DFT results

- WIr3O8 (Cmmm): WC mean density of states in a window of roughly ±0.4 eV centred on EF 0.440 states/eV per atom
- Hf4TiN5 (I4/mmm), Zr substituting for Hf (site 2 of 2), 1 in 20: PET-OMat-S (machine-learned potential) ΔE_sub 0.03 eV
- Ga2Te2ClI (P2/m): PET-MAD-S 1.6+D3(BJ) (machine-learned potential) bulk modulus B 19 GPa
- SnGeO4 (I41/a), (001) surface, 5.5 Å film: HSE06@PBE ionisation energy 9.14 eV
- SnCu, film, in (10-10) orientation,, approximately 11 Å thick: DFT (PBEsol) calculated band gap Eg 0.00 eV
- lanthanum scandium oxide (C2/m): DFT-LDA electron effective mass m* 1.34 m_e
- Ta3NbO10 (Amm2), V_Ta× (site 1 of 3), 28-atom supercell: DFT (PBE) calculated largest eigenvalue gap in the neighborhood of the Fermi level 1.572 eV, calculated electronic gap between occupied and empty levels 0.000 eV
- trititanium aluminide (P63/mmc): DFT (PBEsol) formation energy per atom -0.29 eV/atom; vs experiment: formation enthalpy = -100 kJ/mol
- Ba2ZnMoO6 (Fm-3m): DFT (PBEsol) calculated lowest direct bandgap 2.227 eV
- Mg2Cd3ZnO6 (C2/m): revPBE formation energy per atom -1.52 eV/atom
- Ti2NbN3 (C2/m), (100)-oriented surface, film thickness 12.9 Å: SevenNet-0 (machine-learned potential) surface energy per unit area 0.90 J m-2
- zinc metal (Fm-3m): DFT (PBEsol) mean density of states in a window of roughly ±0.4 eV centred on EF 0.318 states/eV per atom
- CaF2-type cobalt disilicide: vdW-DF (remark: doubtful: it includes the strain energy of another functional's geometry) formation energy per atom -0.23 eV/atom; vs experiment: formation enthalpy = -102.9 kJ/mol
- copper monoxide (P42/mmc), (101)-oriented surface, film thickness 10.1 Å: r2SCAN meta-GGA mean nearest-neighbour (NN) spacing 1.878 Å, film thickness measured between the outermost atomic centers 8.557 Å, minimum atomic pair distance r_min 1.831 Å
- MgAl2N2 (R-3m), (11-20)-oriented surface, film thickness 7.6 Å: HSE06 hybrid DFT calculated band gap Eg 1.16 eV
- In3AlGa2Se6, 2D form: DFT (PBE) electron effective mass m* 0.18 m_e
- Ag2Al5 (R-3m), (11-20)-oriented surface, film thickness 5.7 Å: DFT (PBEsol) workfunction 4.23 eV
- 2H-carborundum (P63mc), (10-10)-oriented surface, 8.0 Å slab, dangling bonds saturated with H: DFT (PBEsol) surface energy referenced to the bulk and molecular H2 -0.003 J m-2
- Ga2NP (R3m), (11-20)-oriented surface, film thickness 7.1 Å: DFT (PBE) surface energy per unit area 0.44 J m-2
- B1 indium mononitride, (001)-oriented surface, film thickness 9.3 Å: DFT (PBEsol) surface energy per unit area 0.93 J m-2
- Ga5As4Sb (Cm), (010)-oriented surface, film thickness 4.1 Å: r2SCAN meta-GGA (remark: doubtful: it includes the strain energy of another functional's geometry) surface energy per unit area 0.52 J m-2
- Hf3ZrTi2N6 (P-1), V_N× (next to 3 Hf, 1 Ti and 2 Zr), relative to the pure elements, supercell of 24 atoms: PET-OMAD-S (machine-learned potential) energy of formation 3.28 eV
- HfWCN (P3m1): LAK mean density of states in a window of roughly ±0.4 eV centred on EF 0.378 states/eV per atom
- Sr2OsH6 (Fm-3m): DFT (PBEsol) calculated band gap Eg 2.34 eV